First-principles data

Compound & Symmetry & expt. & Functional & Calculated band gap with spin-orbit coupling [eV] \\
\hline
Hf2Ti4In2N & I4/mmm & - & DFT (r2SCAN) & 0.00 \\
CmSCl & No. 14 & - & r2SCAN+rVV10 & 2.64 \\
intermetallic CoIr2Ga3 & No. 123 & - & DFT (r2SCAN) & 0.00 \\
bismuth oxide (BiO2) & No. 141 & BiO2 (C2/c): band gap 2.0 eV (powder) & hybrid DFT (HSE06) & 0.00 \\